DFT results

HfSnS4 [P2/m, #10], free-standing 2D crystal, thickness of 2 layers; r²SCAN+rVV10; ionization energy 6.9 eV
ordered In0.5Ga0.5Se0.5Te0.5 [R3m, #160], free-standing 2D crystal, 1-layer slab; HSE06@PBE; calculated band gap 1.1 eV
ordered BiSbS1.5Te1.5, Pb_Sb (6-fold site) in a sheet, on 1 of 4 sublattice sites; HSE03 (remark: doubtful); work function 6.2 eV
Mg2Y3Lu [C2, #5]; r²SCAN+rVV10 (remark: doubtful: it includes the strain energy of another functional's geometry); energy of mixing from MgY2 and MgLu2 in the R32 structure -3.297 meV/atom
ordered Ga0.75Al0.25P [Pmm2, #25], neutral Ga_i, supercell size: 32 atoms; PBE+D3(BJ) (remark: doubtful); net spin moment of the cell 0.000 μB; largest spin moment on one atom 0.000 μB
ordered Al0.5In0.25Ga0.25P0.75As0.25 [Cm, #8], Cd_Al (next to 2 As and 2 P), on 1 of 12 sublattice sites; PBE+D4; calculated widest gap near the Fermi level 1.030 eV; calculated gap between filled and empty levels 0.000 eV
ordered In0.5Ga0.5Sb [P3m1, #156], Se_Sb (next to 3 Ga and 1 In), 5.56% Se substitution; PBE+D3(BJ); calculated gap between filled and empty levels 0.000 eV
rhombohedral Bi, (0001) slab, 11.6-Å-thick slab; PBE; work function 4.0 eV; vs experimental value: Bi (R-3m): work function = 4.22 eV (relatively uncertain value, photoemission)
Ba2SrHf3O9 [Cmmm, #65]; PBEsol; calculated widest gap near the Fermi level 3.590 eV; calculated gap between filled and empty levels 3.590 eV
V2WC3 [P-62c], (10-10) surface, 8.5 Å film; PBEsol; density of states within about 0.2 eV of the Fermi level 0.514 states/eV per atom
ordered W0.875Mo0.125 [P-4m2, #115]; r²SCAN; lattice constant a 5.065 Å; lattice constant c 5.043 Å; density 17.75 g/cm³; mean distance to the nearest neighbour 2.601 Å; mean distance from Mo to its 14 nearest neighbours 2.940 Å
Si3Ge2Sn [P3m1, #156]; PBE (remark: doubtful); density of states within about 0.2 eV of the Fermi level 0.067 states/eV per atom
ordered Ge0.5Si0.5O2 [Cmmm, #65], (010) slab, 9.2-Å-thick slab; PBE0@PBE; electron affinity 4.6 eV
WSSe, neutral V_W in a sheet, supercell size: 36 atoms; PBEsol (remark: doubtful); electron affinity 4.8 eV
CdZnTeSe [R3m]; PW91 (remark: doubtful: it includes the strain energy of another functional's geometry); energy of mixing from CdZnTe2 and CdZnSe2 in the R3m structure 54.07 meV/atom
ScAgGe [P-62m], (10-10) surface, 9.8 Å film; r²SCAN; surface energy 1.5 J/m2
NaCl-type CsI; PBEsol; calculated band gap 3.9 eV; vs experimental value: CsI (Pm-3m): band gap = 6.2 eV
half-Heusler ZrCoSb, Si_Sb, on 1 of 8 sublattice sites; PBE (remark: doubtful: it includes the strain energy of another functional's geometry); substitution energy 0.5 eV
InAs, thin (110)-oriented layer, with a thickness of about 11 Å; HSE06; ionization energy 5.2 eV
Ge2STe [R3m], (11-20) surface, 8.0 Å film; LDA; surface energy 0.4 J/m2
Nb3V3Ga2 [R32, #155]; PBEsol; calculated band gap 0.0 eV
AgCu2 [P-3m1, #164]; r²SCAN; lattice constant a 2.712 Å; lattice constant c 6.415 Å; density 9.550 g/cm³; mean distance to the nearest neighbour 2.566 Å; shortest distance between two atoms 2.493 Å
LiAg7 [Fm-3m], Au substituting for Ag (next to 12 Ag), 1 in 28; PBE; density of states within about 0.4 eV of the Fermi level 0.279 states/eV per atom
Ti7NiSi8 [Cm, #8], neutral V_Si (site 6 of 6), 32-site supercell, all Δμ = 0 relative to the elemental phases; PW91 (remark: doubtful: it includes the strain energy of another functional's geometry); formation energy 2.1 eV